- Pt7CaBa16O24 (#38): HSE06 average volume per atom 17.7 Å³/atom
- Zn3Mg4O7 (#65), carriers: electrons: HSE06 with spin-orbit coupling where it matters, over all directions electron effective mass 0.30 mₑ
- Sr4Zn2Ge (Pnma): r2SCAN average volume per atom 32.2 Å³/atom
- GeSi4C5 (#82): HSE06 calculated smallest valence-to-conduction band separation at the same k-point 2.92 eV, bandgap calculated with spin–orbit coupling (SOC) 2.31 eV, D_calc 3.85 g/cm^3, decomposition energy (negative if stable) 79 meV atom⁻¹
- HfSrSe3 (#62): HSE06+D3 average volume per atom 24.3 Å³/atom
- GaMgSrLiSe4 (#82): r2SCAN average volume per atom 24.8 Å³/atom
- Hf4SbO6(AsO4)3 (Cm): r2SCAN average volume per atom 14.4 Å³/atom
- Chevrel-phase Mo3Te4, (01-12) facet: r²SCAN+rVV10 surface energy σ 0.57 J m-2
- Al5MnAg8K2F28 (#83): r²SCAN+rVV10 formation energy per atom -2.77 eV atom⁻¹
- Pt2GdCa (#123), (102) facet: r2SCAN vacuum work function 3.05 eV
- Ca3HfSnO7 (Cc), (010) surface: r2SCAN surface energy σ 1.27 J m-2
- W2RbO6F (#5): r²SCAN+rVV10 formation energy per atom -2.49 eV atom⁻¹
- Pd3Ni2 (#15), (110) facet: r2SCAN vacuum work function 4.75 eV
- Y7GdSi8O28 (#1): PBE0 D_calc 4.24 g/cm^3, decomposition energy (negative if stable) 10 meV atom⁻¹
- ZnNa2Si2P4 (#115): r²SCAN+rVV10 D_calc 2.86 g/cm^3, decomposition energy (negative if stable) 120 meV atom⁻¹, E_coh per atom 3.44 eV atom⁻¹
- W17Ta5GeSb (#107): r2SCAN Wulff-shape surface energy Σγ_hkl A_hkl/ΣA_hkl 0.71 J m-2, Wulff area fraction of the main facet family 84 %, flatness of the minimum-surface-energy crystal shape 10.17, degree of elongation of the equilibrium particle shape 1, degree of sphericity of the equilibrium crystal habit 0.44
- Rh6Ru25Ti17Ge16 (#217): r2SCAN average volume per atom 13.9 Å³/atom
- Na8TiSb4 (Fd-3m): r²SCANh average volume per atom 29.8 Å³/atom
- Mg3SiO (P4/mbm): HSE06 net magnetization 0.00 μ_B/atom
- Mg2ZnO3 (I4/mmm), interstitial H: r²SCAN, against HSE06's band edges donor ionisation energy (E_C − E_D) 0.57 eV, acceptor energy level E_A measured from the top of the valence band 3.79 eV, depth of the deepest CTL from the closest band edge 0.57 eV, formation energy of H_i⁺ at the VBM relative to H2 gas -0.23 eV
- SnYNaO4 (#62): r²SCAN+rVV10 formation energy per atom -2.66 eV atom⁻¹
- LuSeCl (Pmmn): r²SCAN+D4 formation energy per atom -2.32 eV atom⁻¹
- In2Mg (#139): r²SCAN+rVV10 formation energy per atom -0.07 eV atom⁻¹
- MnLi14N5 (#65): r2SCAN D_calc 1.68 g/cm^3, decomposition energy (negative if stable) 54 meV atom⁻¹, E_coh per atom 2.90 eV atom⁻¹
- Pd2Nb3Se2S4 (#160), spin-unpolarized: r2SCAN D_calc 6.22 g/cm^3, E_coh per atom 4.98 eV atom⁻¹, DOS at the Fermi level 0.76 per eV per atom
- Al4RhRu3Sc2 (#156): r2SCAN D_calc 6.02 g/cm^3, decomposition energy (negative if stable) 290 meV atom⁻¹, E_coh per atom 5.20 eV atom⁻¹, DOS at the Fermi level 0.44 per eV per atom
- Ac4PoTe5 (Pmc21): r²SCANh net magnetization 0.00 μ_B/atom
- YIr3B (Pc): r2SCAN average volume per atom 15.1 Å³/atom
- Pd4S (#114), (210) facet: r2SCAN surface energy σ 1.23 J m-2
- AlSe (#194), interstitial hydrogen (H(i)): r²SCAN+rVV10, against HSE06's band edges (remark: relaxed again to a c axis 9% shorter than its try's) donor ionisation energy (E_C − E_D) 0.68 eV, acceptor energy level E_A measured from the top of the valence band 1.13 eV, depth of the deepest CTL from the closest band edge 0.68 eV, formation energy of H_i⁺ at the VBM 0.13 eV
- β-Nb2N: PBEsol formation energy per atom -1.07 eV atom⁻¹ [measured: formation enthalpy = -255.6 kJ/mol, or -0.8832 eV/atom (298.15 K, combustion bomb calorimetry)]
- Zn3PtYSr2K (#156): r2SCAN average volume per atom 33.2 Å³/atom